Compound  Symmetry  Case  experiment  Theory  Remark  Result
MnNiSi$_4$  P4/mmm, No. 123  -  -  BEEF-vdW  -  calculated band gap E$_g$ 0.00 eV
LiZrIrSn  F-43m, No. 216  -  -  DFT (r2SCAN)  -  lattice parameter a 6.457 angstrom; volumetric mass density 10.09 g/cm3; mean nearest-neighbor separation 2.796 angstrom
Ga3Al2P4Sb  R3m  -  -  DFT (r2SCAN)  doubtful  electron band mass 0.36 m_0
W$_3$S$_2$Se$_4$  P3m1, No. 156  ε_[11-20] = +1.5%, uniaxial  -  r²SCAN+D3(BJ)  -  harmonic average of the effective mass of holes over crystal directions 0.821 m_0; total energy per atom referenced to zero strain 2.712 meV per atom; uniaxial stress (tension positive) 2.887 GPa
ScZr$_2$NbC$_4$  P2/m, No. 10  -  -  PET-OMAD-S (machine-learned potential)  -  cell volume per atom 12.1 Å³/atom
Al$_4$As$_3$Sb  R3m, No. 160  uniaxial [0001] strain of +2%, laterally clamped  -  hybrid DFT (HSE06)  -  calculated band gap E$_g$ 1.22 eV
MnNi$_2$Co  I4/mmm, No. 139  -  -  DFT (r2SCAN)  -  net magnetic moment μ 1.58 Bohr magnetons per atom
VF3  Pm-3m  spins up-up-down-down  -  hybrid DFT (HSE06)  doubtful: the run may have ended in a false, metastable or unconverged electronic or spin state  relative energy (FM start = 0) -11.75 meV per V atom
Y$_2$Pt$_3$Pd$_3$  Pmmm, No. 47  -  -  DFT (r2SCAN)  -  lattice parameter a 4.061 angstrom; b lattice parameter 4.095 angstrom; lattice parameter c 8.289 angstrom; volumetric mass density 13.04 g/cm3; mean nearest-neighbor separation 2.884 angstrom; shortest bond length from Pd to its first coordination sphere 2.884 angstrom
Sc6O6SeS2  P-31m  -  -  HSE06+BSE  -  n(589 nm) with excitonic effects 2.534
Cr$_3$FeAl$_4$  P4/mmm, No. 123  -  -  MACE-MPA-0 (machine-learned potential)  not the ground state  C$_{44}$ 107.7 GPa; Poisson's ratio (Hill) 0.267; longitudinal wave velocity of the polycrystalline aggregate 6.144 km/s; transverse wave speed c$_T$ in a polycrystalline solid 3.467 km/s; Debye temperature from elastic constants 482.2 K
hexagonal diamond Si  P6$_3$/mmc, No. 194  -  Si (phase not stated): electron mass 0.19 m_e (lowest value of the anisotropic mass)  DFT-PBEsol  doubtful: the gap is so narrow that the bands may be inverted  electron band mass 0.27 m_0
BaLuCuAlO$_5$  P4mm, No. 99  -  -  MACE-MPA-0 (machine-learned potential)  without LO-TO splitting  maximum zone-center phonon frequency (no LO-TO splitting) 722 1/cm
Pd$_3$Ag$_6$Sn$_2$Bi  P3m1, No. 156  -  -  hybrid DFT (HSE06)  -  mean density of states in a window of roughly ±0.4 eV centred on E$_F$ 0.243 states/eV per atom
SnY$_4$S$_7$  P-3m1, No. 164  under an applied pressure of 1.5 GPa  -  rev-vdW-DF2  -  cell volume per atom 24.2 Å³/atom
K$_2$NaBi  P6$_3$/mmc, No. 194  -  -  DFT (LDA)  -  calculated band gap E$_g$ 0.00 eV
Ga$_2$F$_3$  C2/m, No. 12  under an applied pressure of 4 GPa  -  DFT-PBEsol  -  cell volume per atom 13.3 Å³/atom
VPt$_4$Se$_8$Te$_2$  P3m1, No. 156  -  -  rVV10  -  C$_{13}$ 33.22 GPa; C$_{33}$ 41.89 GPa; C$_{44}$ 22.00 GPa; highest spin magnetic moment among all atomic sites 1.560 Bohr magnetons; Poisson's ratio (Hill) 0.288
AuCuFe2O4  P-6m2  -  -  DFT (LDA)  -  net magnetic moment μ 0.88 Bohr magnetons per atom
Ir$_3$Au  P4/mmm, No. 123  -  -  DFT (r2SCAN)  -  volumetric mass density 21.31 g/cm3; mean nearest-neighbor separation 2.703 angstrom; lattice parameter a 2.763 angstrom; lattice parameter c 7.897 angstrom; minimum nearest-neighbour distance for Au 2.763 angstrom
Ir4Mg3Si  I4/mmm  -  -  WC  -  calculated band gap E$_g$ 0.00 eV
C$_{26}$H$_{17}$F$_2$NO$_4$  P-1, No. 2  under an applied pressure of 4 GPa  C26H17F2NO4 (P-1) at ambient pressure: volume 10.11 Å³/atom (173 K, diffraction)  HSE06+D3(BJ)  doubtful: the cell isn't fully relaxed  cell volume per atom 8.2 Å³/atom
Mg$_3$La$_3$NiPd$_2$  P-62m, No. 189  (10-10) plane strained biaxially by +2%  -  hybrid DFT (HSE06)  -  cell volume per atom 23.9 Å³/atom
WNb$_3$C$_2$N$_2$  P3m1, No. 156  -  -  DFT (r2SCAN)  -  bulk modulus B 327 GPa